formula	space group	system	measured	functional	remark	result
monoclinic AuAsTe	C2/m	-	-	HSE06	doubtful: it includes the strain energy of another functional's geometry	E_f 0.02 eV atom⁻¹
MoRu3Al2	P4/mmm	(110) surface, 8.4 Å film	-	HSE06	-	work function 4.79 eV
kyanite (Al2SiO5)	-	Ru-on-Al substitution (site 1 of 4), 1 in 8	-	PBEsol	-	substitutional energy 6.97 eV
tetragonal Tl2SeI4 (101) surface	I4/mmm	11.7 Å film	-	LDA	doubtful: it includes the strain energy of another functional's geometry	E_surf 0.11 J m-2
monoclinic AgSn4	C2/m	-	-	r²SCAN	-	a-axis lattice constant 9.144 Å; unit-cell edge length b 9.144 Å; lattice parameter c 6.186 Å
monoclinic Ca6SSe3Te2	C2/m	-	-	SevenNet-0 (machine-learned potential)	-	E_f -1.90 eV atom⁻¹
trigonal ordered Hf0.5Ti0.5N (10-10) surface	P-3m1	6.2 Å film	-	PET-MAD-S 1.6 (machine-learned potential)	-	E_surf 2.81 J m-2
monoclinic Cd2HgSe2Te (010) surface	Cm	4.4 Å film	-	SG4	-	calculated direct gap E_g,dir 1.736 eV
ScTeSe4	C2/m	-	-	HSE06+D3(BJ)	-	calculated E_g 0.00 eV
Cd6HgS4Se3	R3m	-	-	HISS	-	calculated largest energy gap near the Fermi level 1.715 eV; calculated ε(lowest unoccupied) − ε(highest occupied) 1.715 eV
Cu3Nb2O8	P-1	Ca substituting for Cu (site 1 of 2), 1 in 6	-	PBEsol0	not the ground state	calculated ε(lowest unoccupied) − ε(highest occupied) 3.612 eV; total spin moment m_s of the cell 5 μ_B; maximum spin magnetic moment on a single atom 0.763 μ_B
rhombohedral CsLaTe2	R-3m	-	-	r2SCAN+D3(BJ)-ATM	-	electron effective mass 0.55 m_0
orthorhombic Mg4N2HF	Imma	-	-	PBEsol	doubtful: the cell and its end members may not have kept one structure	ΔE_mix vs. Fd-3m Mg2NF and Fd-3m Mg2NH 4.487 meV per atom
tetragonal Ta5Nb4Pd	P4/mmm	-	-	r2SCAN+SOC	-	near-Fermi-level density of states (DOS, window half-width ≈ 0.4 eV) 1.079 states/eV per atom
rhombohedral MgSc2MnO6	R-3	-	-	r2SCAN+rVV10	-	net magnetic moment μ 0.30 μB per atom
cubic Ca2ScTaO6	Fm-3m	-	-	PBEsol	-	electron effective mass 0.53 m_0
Cu3PSe4	Pmn21	Te substituting for Cu (site 2 of 2), 1 in 12	undoped Cu3PSe4 (Pmn21): band gap = 1.4 eV (powder, 295 K, diffuse reflectance)	HSE06	-	calculated largest energy gap near the Fermi level 0.556 eV; calculated ε(lowest unoccupied) − ε(highest occupied) 0.000 eV
trigonal Ni2AuSn2 (11-20) surface	P3m1	6.4 Å film	-	PBEsol	doubtful	near-Fermi-level density of states (DOS, window half-width ≈ 0.2 eV) 0.627 states/eV per atom
orthorhombic ordered Cd0.2Zn0.8Se0.6Te0.4 (010) surface	Imm2	6.3 Å film	-	HSE06	-	CBM depth below vacuum 3.47 eV
TiZn3	-	(0001) film, about 8 Å thick	-	HISS	-	work function 3.90 eV
2H-TaSe2	-	-	-	optB88-vdW+U	-	near-Fermi-level density of states (DOS, window half-width ≈ 0.4 eV) 0.686 states/eV per atom
cubic AuSb	Fm-3m	-	-	LDA	-	near-Fermi-level density of states (DOS, window half-width ≈ 0.2 eV) 0.483 states/eV per atom; ⟨v_F⟩ 12.67 10⁵ m/s
cubic ScNi4Ga	F-43m	Au-on-Ni substitution, 1 in 16	-	OFR2	doubtful: it includes the strain energy of another functional's geometry	substitutional energy 0.48 eV
CoIn2	Fddd	(100) surface, 6.4 Å film	-	PBEsol	doubtful	near-Fermi-level density of states (DOS, window half-width ≈ 0.2 eV) 0.818 states/eV per atom; spin polarization near E_F -38.78 %
hexagonal Nb2PtAl3	P6_3/mmc	-	-	r²SCAN	-	E_f -0.78 eV atom⁻¹
tetragonal SrPbSe2	P4/mmm	-	-	PBEsol	-	directionally averaged hole effective mass (harmonic mean) 0.128 m_0; VRH shear modulus G 27.18 GPa; E_Hill 68.97 GPa; C11 86.70 GPa; C12 47.14 GPa
hexagonal Nb4ZnSnC2	P-6m2	neutral Zn antisite on the Sn site, 32-atom cell	-	r²SCAN	-	average outward displacement of the defect's nearest neighbors -0.012 Å; maximum atomic displacement in the host lattice 0.024 Å
monoclinic Ba2Mg6In	C2/m	-	-	WC	-	near-Fermi-level density of states (DOS, window half-width ≈ 0.4 eV) 0.627 states/eV per atom
tetragonal MgGa6Al	P4/mmm	neutral Mg vacancy, 32-atom cell	-	MS0	-	near-Fermi-level density of states (DOS, window half-width ≈ 0.4 eV) 0.367 states/eV per atom
Si31Cl	R3m	-	-	HSE06	-	calculated ε(lowest unoccupied) − ε(highest occupied) 0.000 eV; maximum spin magnetic moment on a single atom 0.087 μ_B
cubic VIrCuGa (110) surface	F-43m	18.9 Å film	-	optB88-vdW	-	work function 4.97 eV
tetragonal TaNbIn (100) surface	I4mm	6.9 Å film	-	PBEsol	-	E_surf 2.38 J m-2